Calculated properties

Formula; Symmetry; System; Functional; Remark; Maximum zone-center phonon frequency (no LO-TO splitting) [cm^-1]; observed
epsilon-iron monosilicide; P213, No. 198; -4.5% [111] uniaxial strain; SevenNet-0 (machine-learned potential); without LO-TO splitting; 426; unstrained FeSi (cubic B20, P213): highest zone-centre phonon = 436 cm⁻¹ (Raman scattering)
TaMo2B6; P6/mmm; -; PET-OMAD-S (machine-learned potential); without LO-TO splitting; 826; -
ordered Cd0.2Zn0.8S0.2Se0.8; R3m, No. 160; -; PET-OMAD-S (machine-learned potential); without LO-TO splitting; 315; -
B2 NiAl; Pm-3m; +0.8% biaxial strain in the (110) plane; EAM (force field); without LO-TO splitting; 325; -
SnPtS2Se2; Pm, No. 6; -; PBE+D3(BJ); without LO-TO splitting; 307; -
ordered Sc0.5Al0.5N; Pna21, No. 33; (100) plane strained biaxially by -0.75%; DFT-PBEsol; without LO-TO splitting; 739; -
ordered KCl0.5Br0.5; R-3m, No. 166; (0001) plane strained biaxially by +2.25%; DFT-PBEsol; without LO-TO splitting; 143; -
ordered Cd0.5Zn0.5S; P3m1, No. 156; in the unit cell of CdZnSe2; DFT-PBEsol; without LO-TO splitting; 264; -
ω-titanium; -; -; DFT-PBE; without LO-TO splitting; 218; -
wurtzite cadmium telluride; P63mc, No. 186; (0001) plane strained biaxially by +1.6%; SevenNet-l3i5+D3(BJ) (machine-learned potential); without LO-TO splitting; 142; unstrained CdTe (F-43m): highest zone-centre phonon = 141 cm⁻¹ (Raman scattering)
CuAu-ordered In0.5Ga0.5P; P-4m2, No. 115; -; SevenNet-l3i5+D3(BJ) (machine-learned potential); without LO-TO splitting; 348; In0.5Ga0.5P (alloy, F-43m): highest zone-centre phonon = 372 cm⁻¹ (infrared transmission)
K2VNbO6; P4/mmm, No. 123; -; SevenNet-0 (machine-learned potential); without LO-TO splitting; 789; -
ordered InP0.25As0.5Sb0.25; P3m1, No. 156; -; PET-MAD-S 1.6 (machine-learned potential); without LO-TO splitting; 304; -
Ba2RuTaO6; P4/mmm, No. 123; -; MACE-MPA-0 (machine-learned potential); without LO-TO splitting; 615; -
orthorhombic tridymite (silicon dioxide); C2221, No. 20; +2% biaxial (001) strain at constant perpendicular cell length; BKS (force field); without LO-TO splitting; 1268; unstrained SiO2 (P42/mnm): highest zone-centre phonon = 966.2 cm⁻¹ (Raman)
HfTa3Si4; Pmm2, No. 25; -; PET-OMat-S (machine-learned potential); without LO-TO splitting; 387; -
LiSbSe2; R-3m, No. 166; -; PET-MAD-S 1.6 (machine-learned potential); without LO-TO splitting; 245; -
ruthenium diboride; Pmmn, No. 59; (001) plane strained biaxially by +2.4%; DFT (r2SCAN); without LO-TO splitting; 748; -
ordered EuS0.5Te0.5; P4/mmm, No. 123; -; SevenNet-l3i5 (machine-learned potential); without LO-TO splitting; 122; -
ordered AlP0.5As0.5; R3m, No. 160; -; DFT (LDA); without LO-TO splitting; 421; -
WMoO6; P4mm; -; SevenNet-l3i5 (machine-learned potential); without LO-TO splitting; 979; -
Pb4SSe3; P4/mmm; -4.5% uniaxial strain along [001]; PET-OMat-S (machine-learned potential); without LO-TO splitting; 218; -
KNaGe7; P3m1, No. 156; -; PET-OMat-S (machine-learned potential); without LO-TO splitting; 179; -
rock-salt TiN; Fm-3m; +1% uniaxial strain along [110], other dimensions held; MEAM (force field); without LO-TO splitting; 548; -
MgYAuCd; F-43m, No. 216; -; PET-OMat-S (machine-learned potential); without LO-TO splitting; 191; -
ordered Mg0.25Cd0.25Zn0.5Te; P3m1, No. 156; -; DFT-PBE; without LO-TO splitting; 263; -
Sr2LaTaO6; P4/mmm, No. 123; -; MACE-MPA-0 (machine-learned potential); without LO-TO splitting; 793; -
Tl2SeBr6; Fm-3m; -; DFT-PBEsol; without LO-TO splitting; 224; -
cubic potassium bismuthide; -; +2% [110] uniaxial strain; DFT-PBEsol; without LO-TO splitting; 114; -
Sb2S3; Pnma; -1.5% uniaxial strain along [010]; CHGNet 0.3.0+D3(BJ) (machine-learned potential); without LO-TO splitting; 230; -
magnesium orthosilicate; Fd-3m, No. 227; -; DFT-PBEsol; without LO-TO splitting; 810; highest zone-centre phonon = 834 cm⁻¹ (Raman)
ferroelectric LN; R3c, No. 161; -0.8% [0001] uniaxial strain; DFT-PBEsol; without LO-TO splitting; 879; unstrained LiNbO3 (R-3): highest zone-centre phonon = 738 cm⁻¹ (powder, Raman scattering)